DFT results

Formula; Symmetry; Case; experimental value; Functional; Result
Li2CdPbO4; I-42m; -; -; HSE06; "a-axis lattice constant 5.081 Å; c 8.064 Å; density 6.341 g/cm³; average nearest-neighbour interatomic distance 2.031 Å"
PdAuIn2; P4/mmm; -; -; r2SCAN; "a-axis lattice constant 3.364 Å; c 6.612 Å; density 11.83 g/cm³; average nearest-neighbour interatomic distance 2.876 Å; shortest Pd–neighbor distance in the first coordination shell 2.854 Å; longest center-to-vertex distance in the Pd coordination polyhedron 2.854 Å"
Nb₃Pd₂; I4/mmm; +3% biaxial strain in the (001) plane; unstrained Nb0.6Pd0.4 (alloy, α-Mn type, I-43m): density 10.2 g/cm³; r2SCAN; "a-axis lattice constant 2.878 Å; c 20.66 Å; density 9.540 g/cm³; average nearest-neighbour interatomic distance 2.861 Å; shortest Pd–neighbor distance in the first coordination shell 2.852 Å; longest center-to-vertex distance in the Pd coordination polyhedron 2.878 Å"
CsLaTe2; P63/mmc; -; -; r2SCAN; "a-axis lattice constant 4.762 Å; c 17.86 Å; density 4.992 g/cm³; average nearest-neighbour interatomic distance 3.411 Å"
Tl₂CdZnF₆; P4/mmm; at 8 GPa; -; r2SCAN; "a-axis lattice constant 4.177 Å; c 8.219 Å; density 8.112 g/cm³; average nearest-neighbour interatomic distance 2.190 Å; shortest F–neighbor distance in the first coordination shell 1.906 Å; longest center-to-vertex distance in the F coordination polyhedron 2.089 Å"
SrPdSb; P-6m2; -; -; r2SCAN; "a-axis lattice constant 4.564 Å; c 4.506 Å; density 6.451 g/cm³; average nearest-neighbour interatomic distance 2.912 Å; shortest Sb–neighbor distance in the first coordination shell 2.635 Å; longest center-to-vertex distance in the Sb coordination polyhedron 2.635 Å"
TiSn₂Se₆; C2/m; -; -; r2SCAN+rVV10; "a-axis lattice constant 13.88 Å; b-axis length 3.741 Å; c 9.078 Å; density 5.553 g/cm³; average nearest-neighbour interatomic distance 2.636 Å; lattice angle β of the conventional cell 105.7 degrees"
SnSi₂Ge₃; Imm2; -; -; r2SCAN; "a-axis lattice constant 4.044 Å; b-axis length 12.14 Å; c 5.744 Å; density 4.626 g/cm³; average nearest-neighbour interatomic distance 2.433 Å"
Cs₂PbBrI₃; Immm; +0.8% biaxial strain in the (001) plane; -; r2SCAN; "a-axis lattice constant 5.981 Å; b-axis length 6.309 Å; c 19.41 Å; density 4.234 g/cm³; average nearest-neighbour interatomic distance 3.318 Å; shortest Br–neighbor distance in the first coordination shell 2.991 Å"
ordered In₀.₂₅Al₀.₇₅P; Amm2; -; -; r2SCAN; "a-axis lattice constant 3.943 Å; b-axis length 7.890 Å; c 11.15 Å; density 3.060 g/cm³; average nearest-neighbour interatomic distance 2.386 Å; shortest In–neighbor distance in the first coordination shell 2.497 Å"
pyrite-type SiO₂; -; at 3 GPa; SiO2 (hexagonal) at ambient pressure: density 2650 kg/m³ (298 K); r2SCAN; "a-axis lattice constant 4.431 Å; density 4.588 g/cm³; average nearest-neighbour interatomic distance 1.811 Å; shortest Si–neighbor distance in the first coordination shell 1.811 Å; longest center-to-vertex distance in the Si coordination polyhedron 1.811 Å; relative volume variation -0.836 %"
LuFBr₂; Immm; -; -; r2SCAN+D3(BJ); "a-axis lattice constant 3.977 Å; b-axis length 4.233 Å; c 12.97 Å; density 5.381 g/cm³; average nearest-neighbour interatomic distance 2.433 Å; average distance from Lu to its 2 nearest neighbors 2.117 Å"
Mg₂CdHgZn₂Te₆; P2; -2.4% biaxial strain in the (001) plane; -; HSE06; "a-axis lattice constant 4.440 Å; b-axis length 9.942 Å; c 7.703 Å; density 6.144 g/cm³; average nearest-neighbour interatomic distance 2.747 Å; shortest Mg–neighbor distance in the first coordination shell 2.776 Å"
Hf6PtAl2; P-62m; -; a = 7.905, c = 3.344 Å (polycrystal, X-ray powder diffraction); r2SCAN; "a-axis lattice constant 7.917 Å; c 3.338 Å; density 12.10 g/cm³; average nearest-neighbour interatomic distance 2.830 Å; shortest Pt–neighbor distance in the first coordination shell 2.694 Å; longest center-to-vertex distance in the Pt coordination polyhedron 2.694 Å"
AgCu₇; P4/mmm; -; -; r2SCAN; "a-axis lattice constant 2.633 Å; c 14.08 Å; density 9.397 g/cm³; average nearest-neighbour interatomic distance 2.521 Å"
B₂NP; P-4m2; -; -; r2SCAN; "a-axis lattice constant 2.904 Å; c 8.164 Å; density 3.213 g/cm³; average nearest-neighbour interatomic distance 1.751 Å; shortest B–neighbor distance in the first coordination shell 1.675 Å; longest center-to-vertex distance in the B coordination polyhedron 1.888 Å"
RbN₃; P4/mmm; -; RbN3 (tetragonal F5_2, I4/mcm): density 2.787 g/cm³; r2SCAN; "a-axis lattice constant 3.740 Å; c 5.572 Å; density 2.717 g/cm³; average nearest-neighbour interatomic distance 1.660 Å"
NaLiCa₂AsP; Pm; -; -; HSE06; "a-axis lattice constant 6.716 Å; b-axis length 4.769 Å; c 9.444 Å; density 2.371 g/cm³; average nearest-neighbour interatomic distance 2.820 Å; lattice angle β of the conventional cell 90.04 degrees"
CuC₂NH₂Br; P-1; -; a = 3.901, b = 6.928, c = 7.731 Å (120 K, X-ray diffraction, on the paper's own axes); HSE06+D3; "a-axis lattice constant 3.915 Å; b-axis length 6.912 Å; c 7.796 Å; density 3.129 g/cm³; average nearest-neighbour interatomic distance 1.452 Å; average distance from Br to its 3 nearest neighbors 2.495 Å"
Al₄NAs₃; Amm2; +1% biaxial strain in the (001) plane; -; r2SCAN; "a-axis lattice constant 3.821 Å; b-axis length 7.680 Å; c 10.54 Å; density 3.721 g/cm³; average nearest-neighbour interatomic distance 2.194 Å; shortest N–neighbor distance in the first coordination shell 1.973 Å"
rock-salt CaSe; Fm-3m; -; a = 5.916 Å (NaCl type, 298 K), density 3.77 g/cm³ (B1); r2SCAN; "a-axis lattice constant 5.944 Å; density 3.766 g/cm³; average nearest-neighbour interatomic distance 2.972 Å; average distance from Ca to its 6 nearest neighbors 2.972 Å"
PbO₂; Pnma; -; PbO2 (plattnerite, P42/mnm): density 9.375 g/cm³ (given as specific gravity); r2SCAN; "a-axis lattice constant 8.087 Å; b-axis length 3.512 Å; c 5.633 Å; density 9.932 g/cm³; average nearest-neighbour interatomic distance 2.211 Å; average distance from Pb to its 7 nearest neighbors 2.250 Å"
Hf₂V; P4/nmm; -; -; r2SCAN; "a-axis lattice constant 3.181 Å; c 11.45 Å; density 11.69 g/cm³; average nearest-neighbour interatomic distance 2.855 Å; average distance from Hf to its 14 nearest neighbors 3.239 Å"
Mn₂FeNi; Pmm2; at 2 GPa; -; r2SCAN; "a-axis lattice constant 2.446 Å; b-axis length 3.884 Å; c 4.274 Å; density 9.177 g/cm³; average nearest-neighbour interatomic distance 2.395 Å; shortest Ni–neighbor distance in the first coordination shell 2.400 Å"
In₂Ga₄NP₄As; P1; +1% biaxial strain in the (100) plane; -; HSE06; "a-axis lattice constant 6.665 Å; b-axis length 6.745 Å; c 7.507 Å; density 4.795 g/cm³; average nearest-neighbour interatomic distance 2.242 Å; shortest As–neighbor distance in the first coordination shell 2.410 Å"
CaZn2As2; P-3m1; -1% biaxial strain in the (0001) plane; "unstrained CaZn2As2 (CaAl2Si2 type, P-3m1): density 5.06 g/cm³ (X-ray density, X-ray diffraction); unstrained CaZn2As2 (P-3m1): a = 4.162, c = 7.01 Å (diffraction)"; PBEsol; "a-axis lattice constant 4.083 Å; c 6.954 Å; density 5.303 g/cm³; average nearest-neighbour interatomic distance 2.581 Å; shortest Zn–neighbor distance in the first coordination shell 2.486 Å; longest center-to-vertex distance in the Zn coordination polyhedron 2.588 Å"
CaAu₂AgZn₂; P-3m1; -; -; r2SCAN; "a-axis lattice constant 4.464 Å; c 6.650 Å; density 9.732 g/cm³; average nearest-neighbour interatomic distance 2.731 Å"
ZnIn₂GeN₄; I-42m; -; -; r2SCAN; "a-axis lattice constant 4.774 Å; c 9.396 Å; density 6.571 g/cm³; average nearest-neighbour interatomic distance 1.970 Å"
CsKH₂I₄; I422; -; -; r2SCAN; "a-axis lattice constant 8.251 Å; c 9.280 Å; density 3.583 g/cm³; average nearest-neighbour interatomic distance 2.400 Å"
Rh₅Cd; P4/mmm; +2.4% uniaxial strain along [110]; -; r2SCAN; "a-axis lattice constant 2.761 Å; c 11.55 Å; density 11.82 g/cm³; average nearest-neighbour interatomic distance 2.660 Å; shortest Rh–neighbor distance in the first coordination shell 2.628 Å; longest center-to-vertex distance in the Rh coordination polyhedron 2.896 Å"
Cs₅K₃S₂Se₂; Cm; -1.2% uniaxial strain along [100]; -; r2SCAN; "a-axis lattice constant 18.66 Å; b-axis length 5.740 Å; c 9.891 Å; density 3.195 g/cm³; average nearest-neighbour interatomic distance 3.396 Å; shortest S–neighbor distance in the first coordination shell 3.285 Å"
stannite-type Cu₂HgSnTe₄; -; +2.25% biaxial strain in the (001) plane; unstrained Cu2HgSnTe4 (tetragonal, I-42m): a = 6.162 Å, density 6.66 g/cm³ (directly measured density); r2SCAN; "a-axis lattice constant 6.399 Å; c 12.02 Å; density 6.454 g/cm³; average nearest-neighbour interatomic distance 2.662 Å; shortest Sn–neighbor distance in the first coordination shell 2.819 Å; longest center-to-vertex distance in the Sn coordination polyhedron 2.819 Å"